First-principles data

## YSi3 (I4/mmm), Mn substituting for Y (17-fold site), 1 in 8
AM05 results
N(E) within ~0.4 eV of EF: 0.397 states/eV per atom
DOS spin polarization near EF: -5.83 %
net spin magnetisation per cell: 3.743 μB
maximum spin magnetic moment on a single atom: 3.519 μB

## LaCaSe2 (I41/amd), Br_Se, on 1 of 16 sublattice sites
r2SCAN results
ΔE_sub: 1.31 eV

## Sn4Pt3 (C2/m), (001) surface, thickness t = 10.8 Å
MS-PBEl results
remark: doubtful: it includes the strain energy of another functional's geometry
surface energy per unit area: 0.84 J m-2

## Pd6ScLa (P4/mmm), Sc_Pd× (next to 8 Pd and 4 Sc), relative to the pure elements, supercell of 32 atoms
PBEsol results
remark: doubtful
formation energy: -0.90 eV

## TaHfS2Se2 (Cm), 2D sheet, N = 2 layers
r2SCAN+D3(BJ) results
cleavage energy: 0.44 J m-2

## RuNbZrC (P-6m2)
PBEsol results
ΔEf: -0.44 eV per atom

## SeS3 (P1)
PBEsol+D3 results
electron effective mass: 0.29 m_e

## CuNi4Ti (F-43m)
vdW-DF-C09 results
N(E) within ~0.4 eV of EF: 0.746 states/eV per atom

## Nb4GeSe8 (C2/m), 2D sheet, N = 2 layers
rVV10 results
work function: 5.56 eV

## Cu4TaMg (F-43m)
r2SCAN results
volume per atom: 13.6 A^3/atom

## post-perovskite IrCaO3, (110) surface, thickness t = 6.0 Å
HSE06 results
remark: doubtful
theoretical E_gap: 1.01 eV
observed: bulk IrCaO3 (post-perovskite, Cmcm): band gap = 0.34 eV (resistivity)

## TiZrO4 (I41md), (110) surface, thickness t = 4.7 Å
r2SCAN results
theoretical smallest valence-to-conduction band gap at the same k-point: 4.248 eV
observed: bulk TiZrO4 (alloy, Pbcn): band gap = 3.65 eV (diffuse reflectance at room temperature)

## InAl5N6 (P3m1), neutral N vacancy (site 1 of 6), 48-atom cell, from the pure elements
PBEsol results
formation energy: 5.61 eV

## Zn3Cu3Pt2 (Pmmm), Cu_Pt×, calculated in a cell of 32 atoms
TM results
N(E) within ~0.4 eV of EF: 0.320 states/eV per atom

## HoOH (F-43m), (110) surface, thickness t = 3.7 Å
HISS results
magnetization M: 1.33 μ_B/atom

## La2Ni3Ga2 (P21/m), Sn substituting for Ga, 1 in 8
MS-PBEl results
remark: doubtful: it includes the strain energy of another functional's geometry
ΔE_sub: 0.10 eV

## In3Ga3PSb5 (Cm)
HSE06 results
theoretical widest band gap in the vicinity of the Fermi level: 0.468 eV
theoretical energy of the lowest unoccupied state relative to the highest occupied state: 0.468 eV

## HfRuRhIn (F-43m)
optPBE-vdW results
N(E) within ~0.4 eV of EF: 0.203 states/eV per atom

## Sn3Ge5Si4 (Cm), Al_Ge (site 5 of 5), on 1 of 15 sublattice sites
HSE06 results
theoretical energy of the lowest unoccupied state relative to the highest occupied state: 0.000 eV

## SnHgCu2Te4 (I-42m), W_Cu, on 1 of 8 sublattice sites
HSE06 results
remark: doubtful: it includes the strain energy of another functional's geometry
ΔE_sub: 4.02 eV

## CoSb2O6 (P-31m), (11-20) surface, thickness t = 10.4 Å
r2SCAN results
remark: not the ground state
maximum spin magnetic moment on a single atom: 2.729 μB

## Ba2CuWO6 (I4/mmm), neutral O vacancy (6-fold site), 30-atom cell, from the pure elements
PBEsol results
formation energy: 2.54 eV

## NbLuO4 (C2/m), (001) surface, thickness t = 13.5 Å
HSE06 results
surface energy per unit area: 1.05 J m-2

## Al2GaTi3 (C2/m)
PBEsol results
theoretical E_gap: 0.00 eV